Simulation summary

With MACE-MPA-0 (machine-learned potential), we obtain for a neutral Ga-on-Sb antisite in GaAlSb2 in C2/m (32-atom cell, from the pure elements) a formation enthalpy of 0.04 eV.

With BLYP, we obtain for a (101̄0)-oriented ZrAlN₂ surface in P3̄m1 (10.4 Å film) (remark: doubtful) a density of states within about 0.2 eV of the Fermi energy of 0.165 states/eV per atom.

Calculations on chalcopyrite AgGaS₂ with PBEsol yield a computed lowest direct band-gap energy E_dir of 0.744 eV. When AgGaS2 (I-42d) is measured, the band gap is 2.73 eV (direct).

With HSE06, we obtain for Si₃Ge in P4̄m2 a computed band gap E_g of 0.93 eV.

With r2SCAN+rVV10, we obtain for a (001)-oriented ZrTiO₄ surface in P2₁ (10.3 Å film) a computed band gap E_g of 3.00 eV. In experiments on bulk ZrTiO4 (alloy, Pbcn), the band gap is 3.65 eV (diffuse reflectance at room temperature).

Calculations on a (010)-oriented HfWO₄ surface in Cmmm (13.9 Å film) with r²SCAN yield a vacuum work function of 3.50 eV.

With PBEsol, we obtain for Ga₅As₄Sb in Cm (remark: without LO-TO splitting) a maximum zone-center phonon frequency (no LO-TO splitting) of 261 cm-1.

Calculations on Al₂GaAs₃ in I4̄m2 with HSE06 yield a computed band gap E_g of 2.08 eV.

Calculations on a (100)-oriented slab of HfO₂ (about 8 Å thick) with PBE yield a computed band gap E_g of 4.10 eV.

Calculations on a neutral In_Te center (next to 3 In and 1 Li) in LiInTe₂ in P3m1 (36-atom cell, from the pure elements) with optB88-vdW (remark: doubtful: it includes the strain energy of another functional's geometry) yield a formation enthalpy of 1.72 eV.

Calculations on a neutral Co vacancy in CoNiSi4 in P4/mmm (24-atom cell, from the pure elements) with r²SCAN yield a formation enthalpy of 3.21 eV.

Calculations on Ag3Cr3SeS2Te3 in Cm with PET-OMat-S (machine-learned potential) yield an E_form of -0.26 eV/atom.

Calculations on a (110)-oriented CsCl-type RuTi surface (12.9 Å film) with PBEsol yield an average nearest-neighbor distance of 2.591 Å, a film thickness t from the outermost nuclear positions of 10.82 Å and a separation of the closest pair of atoms of 2.500 Å.

Calculations on a (100)-oriented Ge₂Sb₂Te₅ surface in P1̄ (10.2 Å film) with PBEsol yield a CBM depth below vacuum of 4.34 eV.

Calculations on a 2D sheet of GeBiSbTe₄ in R3m (1 layer) with MACE-MPA-0 (machine-learned potential) (remark: doubtful: it includes the strain energy of another functional's geometry) yield an E_form of -0.17 eV/atom.

With PBEsol, we obtain for the (001) surface of rock-salt PbS in Fm-3m (8.8 Å film) a CBM depth below vacuum of 3.56 eV. Experiment gives PbS (Fm-3m) an electron affinity of 4.6 eV (300 K).

Calculations on Al₂In₂PAs₂Sb in Pmm2 with MACE-MPA-0 (machine-learned potential) yield an average volume per atom of 26.9 A^3/atom.

Calculations on a neutral V_O center (site 2 of 2) in HfZrTi₂O₈ in I4̄ (24-atom cell, from the pure elements) with r²SCAN (remark: doubtful: it includes the strain energy of another functional's geometry) yield a formation enthalpy of 6.03 eV.

With PBE, we obtain for La₂YAl₃O₉ in P3̄m1 (remark: doubtful: the cell and its end members may not have kept one structure) a ΔE_mix vs. Pm3̄m LaAlO₃ and Pm3̄m YAlO₃ of 4.276 meV atom⁻¹.

With HSE06@PBE, we obtain for wurtzite CdTe a computed lowest direct band-gap energy E_dir of 1.290 eV. Measurements on CdTe (wurtzite, P63mc) find a band gap of 1.53 eV (nanostructure, micro-photoluminescence).

With PET-OMat-S (machine-learned potential), we obtain for SnGe7Si2 in R3m a Voigt–Reuss–Hill shear modulus of 40.53 GPa, an E_VRH of 98.54 GPa, an elastic stiffness constant C11 of 115.0 GPa, an elastic stiffness constant C12 of 29.81 GPa, an elastic stiffness constant C13 of 25.44 GPa and an elastic stiffness constant C33 of 128.3 GPa.

Calculations on a (110)-oriented zincblende AlP surface (5.8 Å film) with PBEsol yield an E_surf of 1.06 J/m2.

With PBEsol, we obtain for the (100) surface of InGa2Sb3 in Imm2 (8.8 Å film) an average nearest-neighbor distance of 2.672 Å, a film thickness t from the outermost nuclear positions of 7.345 Å and a separation of the closest pair of atoms of 2.631 Å.

Calculations on a neutral V_S center (4-fold site) in Li₆SiWS₈ in P4̄2m (32-atom cell) with r2SCAN+D3(BJ) (remark: doubtful: the average over energy may be far from the value at the Fermi level itself, and can even change the other way) yield a density of states within about 0.4 eV of the Fermi energy of 0.275 states/eV per atom.

With PBEsol, we obtain for HfMn₃Fe₃Si₆ in P2 (remark: not the ground state) an average distance from Si to its 6 nearest neighbors of 2.429 Å.

With PBE, we obtain for a neutral V_Si center in Ge₇Si in R3m (32-atom cell) a total spin magnetic moment of the cell of 0.064 μ_B and a maximum site-projected spin moment of 0.004 μ_B.

With B3LYP, we obtain for Pb₂HfSnO₆ in Amm2 a computed band gap E_g of 3.94 eV.

Calculations on a (100)-oriented η2-AlCu surface in C2/m (15.9 Å film) with revPBE yield a vacuum work function of 3.82 eV.

Calculations on the (010) surface of Nb2AsP in Imm2 (3.4 Å film) with LDA (remark: doubtful: the gap is so narrow that the bands may be crossed or inverted) yield a computed band gap E_g of 0.06 eV.

Calculations on a (100)-oriented TiMoN surface in Imma (8.3 Å film) with PBEsol yield a vacuum work function of 3.63 eV.

Calculations on NbWGeSi3 in Amm2 with MACE-MPA-0 (machine-learned potential) yield an E_form of -0.34 eV/atom.

Calculations on a neutral Sr vacancy in Sr2MgB2S6 in C2/m (33-atom cell) with PBE yield a computed widest band gap in the vicinity of the Fermi level of 1.820 eV and a computed highest occupied to lowest unoccupied eigenvalue gap of 1.820 eV.